* Pd₅Ti₃ (#123), chromium incorporated on the titanium sublattice (next to 10 Pd and 4 Ti), 1 of 12 replaced: r2SCAN meta-GGA density of electronic states g(E) within roughly 0.4 eV on either side of the Fermi level 0.707 states/eV per atom, spin polarization P close to the Fermi level -4.14 %, largest local magnetic moment (spin contribution) 3.437 Bohr magnetons
* Al₂NbRhRu₂ (110) surface (#99), d_slab = 8.6 Å: DFT-LDA (remark: doubtful: it includes the strain energy of another functional's geometry) surface energy per unit area 2.42 J/m2
* Se₃Ti₂ (#11): HSE06 hybrid DFT density of electronic states g(E) within roughly 0.2 eV on either side of the Fermi level 0.075 states/eV per atom
* CoGaIrSc (110) surface (#216), d_slab = 8.6 Å: HSE06 hybrid DFT calculated band gap 0.00 eV
* AgIrMoW (010) surface (#25), d_slab = 20.2 Å: DFT (PBEsol) vacuum work function 5.03 eV
* AuGeLi₂ (#216), neutral gold on the lithium site (next to 4 Ge and 4 Li), supercell of 32 atoms: r2SCAN meta-GGA average outward displacement of the defect's nearest neighbors -0.002 Å, greatest distance moved by any host atom 0.087 Å
* Ba3Pd7In2 (C2/m), (100) surface, 14.0 Å film: r2SCAN meta-GGA ⟨dNN⟩ 2.842 Å, geometric slab thickness excluding atomic radii 13.19 Å, min. internuclear distance 2.665 Å
* Ag₃Al (#15), palladium incorporated on the silver sublattice (next to 8 Ag and 4 Al), 1 of 24 replaced: DFT (PBEsol) density of electronic states g(E) within roughly 0.4 eV on either side of the Fermi level 0.293 states/eV per atom
* Z-phase CrNNb, lead incorporated on the niobium sublattice, 1 of 8 replaced: SOGGA (remark: doubtful: it includes the strain energy of another functional's geometry) ΔE_sub 6.65 eV
* Fe3Sn (Pm-3m): DFT (PBEsol) net magnetization 1.72 μB/atom [experimental value: Fe3Sn (P63/mmc): net moment = 1.7 μB/atom (at 2 K, by SQUID magnetometry, on a single crystal)]
* HS₂Ta (#160), nanosheet, 1-layer slab: r²SCAN+D3(BJ) valence band maximum below the vacuum level 6.90 eV
* Au₆InSn₃ (110) surface (#36), d_slab = 13.9 Å: r2SCAN meta-GGA (remark: doubtful: it includes the strain energy of another functional's geometry) surface energy per unit area 0.40 J/m2
* ScRh3B4 (P63/m), Mg substituting for Sc, 1 in 4: HISS density of electronic states g(E) within roughly 0.4 eV on either side of the Fermi level 0.143 states/eV per atom
* GaIrMgTi (110) surface (#216), d_slab = 10.9 Å: DFT (PBEsol) surface energy per unit area 1.81 J/m2
* VCr4Al (P4/mmm), (101) surface, 10.9 Å film: DFT (PBEsol) vacuum work function 4.09 eV
* Hf₅In₂ (100) surface (#12), d_slab = 12.6 Å: DFT (PBEsol) calculated band gap 0.00 eV
* cubic NZr (110) surface, d_slab = 9.7 Å: r²SCAN+SOC vacuum work function 2.59 eV [experimental value: NZr (Fm-3m): work function = 3.9 eV]
* ordered ZrSiTe₀.₅Se₀.₂₅S₀.₂₅ (#107): DFT (PBEsol) G_VRH 67.67 GPa, VRH Young's modulus 162.3 GPa, maximum phonon frequency at Γ (simulation cell) 378.2 cm⁻¹, energy of mixing ΔE_mix (reference states: Zr₂Si₂TeSe and Zr₂Si₂TeS, both in space group P4mm) 2.540 meV/atom, polycrystalline Poisson's ratio ν (Hill average) 0.199, longitudinal acoustic velocity (polycrystalline average) 5.454 km/s
* Au₂Ni, slab cut parallel to the (001) plane, ~13 Å thick, outermost Au replaced by Pd: r2SCAN meta-GGA net magnetization 0.29 μB/atom
* Rb2NaMnF6, (100) film, about 12 Å thick, with Cl for the outermost F: r2SCAN meta-GGA net magnetization 0.40 μB/atom
* Pd5SnTe2, neutral Te-on-Pd antisite (12-fold site) in a sheet, 32-atom cell: r2SCAN meta-GGA density of electronic states g(E) within roughly 0.4 eV on either side of the Fermi level 0.541 states/eV per atom
* AlAsGa₂Te₃ (010) surface (#8), d_slab = 10.2 Å: HSE06 hybrid DFT calculated lowest direct band-gap energy E_dir 1.408 eV
* Ge₃LaPt (#10): OFR2 (remark: doubtful: it includes the strain energy of another functional's geometry) formation energy from the elements -0.74 eV per atom
* Ba₆N₂P (#12): r2SCAN meta-GGA min. internuclear distance 2.675 Å